DFT results

- Cd2Zn2S3Te (space group P3m1): DFT-PBEsol cell volume per atom 24 A^3/atom
- CoNiCu2 (space group Pmmm), (110) surface, 8.1 Å film: EAM (force field) surface energy γ 1.7 J/m^2
- Co4Cu3Al7 (space group P3m1), Cd substitutional on Cu (next to 3 Al and 9 Cu), 11.1% Cd-doped: DFT-r2SCAN electronic DOS in a window of about ±0.4 eV centered on the Fermi energy 0.434 states/eV per atom, near-EF spin polarization -28.69 %, total magnetic moment per cell 12.92 μB, largest atomic spin magnetic moment 1.842 μB
- rhombohedral Bi (space group R-3m): DFT-PBE cell volume per atom 37 A^3/atom [experiment: volume 34.99 Å³/atom (4 K, diffraction)]
- Ga2PAs (space group P3m1), (11-20) surface, 3.9 Å film: HSE06@PBE theoretical smallest valence-to-conduction band gap at the same k-point 2.582 eV [experiment: GaP0.5As0.5 (alloy, F-43m): smallest direct gap 2.04 eV (polycrystal, 1e+17 carriers per cm³, 300 K, electroreflectance)]
- SrYCoO4 (space group I4mm), Ba substitutional on Sr, 1/5 substitution: DFT-PBEsol cell length a 3.713 Å, unit-cell parameter c 11.93 Å, ⟨d⟩ from the doped site to its 9 NNs 2.673 Å, relative change in mean atomic volume 1.306 %
- Sb2Ge3O9 (space group P6_3/m), two-dimensional structure, 2-layer stack: PBEsol+D3(BJ) ionization energy 5.7 eV
- ZrWGe2Si2(010) surface (space group Amm2), film 4.8 angstroms in thickness: DFT-PBE mean NN distance 2.573 Å, slab thickness d between the centres of the outermost atoms 3.132 Å, closest atom–atom distance 2.445 Å